Q: What does GGA-PBEsol give for BaSrAgBi (F-43m, No. 216)?
A: The longitudinal wave velocity of the polycrystalline aggregate is 2.936 km s⁻¹, the polycrystalline shear wave velocity is 1.665 km s⁻¹ and the Debye temperature derived from elastic moduli is 171.5 K.

Q: What does GGA-PBEsol give for Cd3ZnS4 (P-43m) (at 3 GPa)?
A: The calculated E<sub>gap</sub> is 1.31 eV.

Q: What does DD-r2SCANH give for MgBe<sub>4</sub>SSe<sub>4</sub> (I-4m2, No. 119)?
A: The calculated E<sub>gap</sub> is 4.11 eV.

Q: What does vdW-DF-cx give for Ti<sub>2</sub>MoAlN<sub>2</sub> (Imm2, No. 44)?
A: The atomic volume is 11.9 A^3/atom.

Q: What does PET-OMAD-S (machine-learned potential) give for Cu<sub>2</sub>HgTiTe<sub>4</sub> (I-42m, No. 121)?
A: The single-crystal elastic constant C44 is 9.31 GPa, the Poisson's ratio (Voigt–Reuss–Hill average) is 0.424, the longitudinal wave velocity of the polycrystalline aggregate is 3.153 km s⁻¹, the polycrystalline shear wave velocity is 1.147 km s⁻¹ and the Debye temperature derived from elastic moduli is 127.2 K.

Q: What does MACE-MPA-0+D3(BJ) (machine-learned potential) give for In3Ga2P3As2 (Imm2) (+2% biaxial strain in the (001) plane, other dimensions held)?
A: The lowest ω<sub>opt</sub>(Γ) (< 0 if imaginary) is 53.42 cm^-1.

Q: What does DFT-LDA give for Cd2Si2AsN3 (C2) (remark: doubtful: the gap is so narrow that the bands may be inverted)?
A: The orientationally averaged effective hole mass (harmonic average) is 0.701 mₑ.

Task: estimate the HSE06+D3 result for TlCl<sub>2</sub>Br (Cm, No. 8) (4.5 GPa) (remark: without LO-TO splitting).
Answer: highest optical phonon frequency at Γ 268 cm^-1

Task: estimate the MACE-MPA-0 (machine-learned potential) result for ordered CuGa<sub>0.5</sub>Al<sub>1.5</sub> (P-4m2, No. 115).
Answer: Voigt–Reuss–Hill shear modulus 43.79 GPa, E<sub>VRH</sub> 113.5 GPa, single-crystal elastic constant C11 153.3 GPa, single-crystal elastic constant C12 56.52 GPa, single-crystal elastic constant C13 68.34 GPa and single-crystal elastic constant C33 141.9 GPa

Q: What does r²SCAN give for La<sub>2</sub>Pt<sub>2</sub>Hg (Immm, No. 71) (at the lattice parameters of La<sub>2</sub>Pt<sub>2</sub>Zn)?
A: The average DOS within approximately ±0.2 eV of the Fermi level is 0.663 states/eV per atom.

Task: estimate the r²SCAN result for InGaSb2 (P-4m2) (+5.4% shear strain between [110] and [001]).
Answer: calculated E<sub>gap</sub> 0.00 eV
Measurements on unstrained Ga0.5In0.5Sb (alloy, F-43m) find a band gap of 0.34 eV.

Task: estimate the r²SCAN result for K3H2F (Immm) (at 1.5 GPa) (remark: without LO-TO splitting).
Answer: highest optical phonon frequency at Γ 759 cm^-1

Task: estimate the r2SCAN+D3(BJ) result for alpha-antimony telluride (uniaxial strain ∥ [1-100]: -1.6%).
Answer: atomic volume 32.6 A^3/atom
When unstrained Sb2Te3 (R-3m) is measured, the volume is 31.24 Å³/atom (diffraction).

Task: estimate the optPBE-vdW result for dihafnium nitride (R-3m, No. 166).
Answer: E<sub>form</sub> -1.23 eV/atom

Task: estimate the r²SCAN result for HfTaGa (Fmmm).
Answer: lattice constant a 5.171 Å, lattice parameter b 9.019 Å, unit-cell edge length c 9.238 Å, density 13.23 g/cm^3 and average nearest-neighbor distance 2.706 Å

Q: What does rigid-ion Morse (force field) give for Ba<sub>3</sub>Ti<sub>2</sub>O<sub>7</sub> (Fmm2, No. 42) (7.5 GPa)?
A: The atomic volume is 13.5 A^3/atom.

Q: What does PET-OMAD-S (machine-learned potential) give for ZrIr2In (I4/mmm)?
A: The lowest ω<sub>opt</sub>(Γ) (< 0 if imaginary) is 123.2 cm^-1.

Q: What does RS-DDH give for ordered Cd<sub>0.5</sub>Zn<sub>0.5</sub>Te (Pmm2, No. 25)?
A: The calculated minimum direct band gap is 1.692 eV.

Task: estimate the r²SCAN result for TaAlRu<sub>4</sub> (F-43m, No. 216).
Answer: atomic volume 15.0 A^3/atom

Task: estimate the GGA-PBEsol result for Pb3GeO6 (R-3).
Answer: orientationally averaged effective hole mass (harmonic average) 1.023 mₑ, Voigt–Reuss–Hill shear modulus 50.76 GPa, E<sub>VRH</sub> 133.6 GPa, single-crystal elastic constant C11 187.4 GPa and single-crystal elastic constant C12 95.95 GPa

Task: estimate the vdW-DF3-opt2 result for Li<sub>3</sub>AgGe<sub>2</sub>O<sub>6</sub> (P2<sub>1</sub>, No. 4).
Answer: calculated E<sub>gap</sub> 1.32 eV

Q: What does HSE give for Cd2Zn4S3Se3 (P3m1) (-0.5% biaxial strain in the (10-10) plane)?
A: The unit-cell edge length c is 19.92 Å, the density is 4.889 g/cm^3, the average nearest-neighbor distance is 2.432 Å, the minimum distance from Zn to its nearest neighbors is 2.343 Å, the first-shell Zn bond distance (max.) is 2.468 Å and the perpendicular strain ε<sub>⊥</sub> along the (10-10) normal is 0.454 %.

Task: estimate the GGA-PBEsol result for Mg2InPN4 (Pmn21).
Answer: lowest ω<sub>opt</sub>(Γ) (< 0 if imaginary) 106.8 cm^-1, average high-frequency dielectric constant 5.108 and static refractive index n(0) averaged over directions 2.260

Task: estimate the DFT-LDA result for TaWTiRu (F-43m, No. 216).
Answer: atomic volume 14.9 A^3/atom